Computed values

crystal  space group  system  method  remark  result  lab value
InN3Sc2  I4/mmm  +0.75% axial strain in the [110] direction  MACE-MPA-0+D3(BJ) (machine-learned potential)  -  mean atomic volume 11.8 Å3/atom  -
L12 Fe3Pd  Pm-3m  -  r2SCAN  -  DOS within ~0.2 eV of E_F 0.973 states/eV per atom; average Fermi velocity 3.146 10⁵ m/s; spin polarization near the Fermi level -74.73 %; largest local magnetic moment (spin contribution) 3.033 Bohr magnetons  -
HfN2W  P-6m2  +1.2% (0001) biaxial strain  PBE  -  mean atomic volume 11.1 Å3/atom  -
Ru3Sb4  C2/m  +2.25% axial strain in the [010] direction  PBEsol  -  mean atomic volume 19.6 Å3/atom  -
HfO4Sn  R-3m  under 8 GPa  PBEsol  -  calculated energy band gap 2.62 eV  -
CoAg  Pm-3m  -  r2SCAN  -  mean atomic volume 14.5 Å3/atom  -
BaFe2HfO6  R3  -  LDA+U  -  largest local magnetic moment (spin contribution) 4.070 Bohr magnetons  -
L10 PtZn  -  -1% (001) biaxial strain  PET-OMat-S (machine-learned potential)  without LO-TO splitting  highest Γ-point phonon frequency 192 cm^-1  -
Hg2ISb  P-6m2  under 0.5 GPa  r2SCAN  -  mean atomic volume 30.3 Å3/atom  -
Al3Ga2InN6  Cm  +2.4% (010) biaxial strain  PBE  -  mean atomic volume 12.3 Å3/atom  -
double perovskite Ba2MoO6Zn  -  under 12 GPa  PBEsol  -  mean atomic volume 12.2 Å3/atom  -
ordered Si0.125Ge0.875  P-43m  +1.6% (111) biaxial strain  LDA  -  calculated energy band gap 0.00 eV  -
GeO5Y2  C2/c  +1.6% (001) biaxial strain  PBE  -  elastic strain energy 4.237 meV atom⁻¹; average in-plane stress (tensile positive) 3.049 GPa  -
LaSbTe  P4/nmm  -0.8% (110) biaxial strain  PBE  -  mean atomic volume 31.0 Å3/atom  -
HfTi3N4  Pm-3m  -  PBEsol  -  mean atomic volume 9.9 Å3/atom  -
In2S3  R-3m  +2% axial strain in the [1-100] direction  PBE+D3(BJ)  -  calculated energy band gap 0.44 eV  unstrained In2S3 (I41/amd): band gap = 2.1 eV
ordered Hf0.5Zr0.5O2  P-4m2  -  r2SCAN  -  calculated energy band gap 4.80 eV  -
Cd2Se2SnTe  Immm  -  PBEsol  -  DOS within ~0.2 eV of E_F 0.207 states/eV per atom  -
HfSe2  -  sheet, +0.8% uniaxial strain in its plane, at right angles to a shortest lattice vector  PBE  -  elastic strain energy 0.578 meV atom⁻¹; uniaxial stress (tension positive) 0.559 N/m  -
ScInAlN3  Imm2  -1.5% uniaxial strain along [001]  GW (G0W0 from PBE)  -  calculated direct gap E_g,dir 3.237 eV  -
w-BN  -  +0.8% (11-20) biaxial strain  GFN1-xTB (tight binding)  -  mean atomic volume 6.0 Å3/atom  unstrained BN (F-43m): volume = 5.91 Å³/atom (diffraction)
Sc5N4P  R-3m  +4.5% biaxial strain in the (11-20) plane  PBE  -  mean atomic volume 13.5 Å3/atom  -
α-GeSe  Pnma  -  HSE06  -  calculated direct gap E_g,dir 1.480 eV  smallest direct gap = 1.15 eV (single crystal, room-temperature absorption)
NbO4P  Cmcm  -  SevenNet-0 (machine-learned potential)  -  frequency of the lowest Γ-point optical mode (negative values denote imaginary frequencies) 127.7 cm^-1  -
ordered Cd0.75Zn0.25Se  P-43m  -  LDA  -  calculated direct gap E_g,dir 0.537 eV  -
S2W  -  atomically thin sheet, uniaxially strained by +6% along a shortest lattice vector  PBEsol  -  WF 5.79 eV  -
ordered Ga0.5Al1.5O3  R-3  +2% biaxial strain parallel to (0001), zero out-of-plane strain  MACE-MPA-0+D3(BJ) (machine-learned potential)  -  elastic strain energy 13.03 meV atom⁻¹; average in-plane stress (tensile positive) 10.71 GPa  -
Cd6S5Se  P3m1  -  PBEsol  without LO-TO splitting  highest Γ-point phonon frequency 293 cm^-1  -
La2RuCuSb4  P-4m2  +0.5% biaxial strain in the (100) plane  PBEsol  -  DOS within ~0.2 eV of E_F 0.742 states/eV per atom; largest local magnetic moment (spin contribution) 0.000 Bohr magnetons  -
CaMnO6SrTi  Pmmm  -1.5% (001) biaxial strain  PBEsol  -  magnetization M 0.30 μB per atom  -
Cd2ZnCl6  C2/m  -  GLLB-SC  doubtful  hole effective mass m_h* harmonically averaged over directions 1.998 m_0  -
Ca3Ga8  Immm  +1% (001) biaxial strain  PBEsol  -  DOS within ~0.4 eV of E_F 0.356 states/eV per atom; elastic strain energy 1.614 meV atom⁻¹; average in-plane stress (tensile positive) 1.077 GPa  -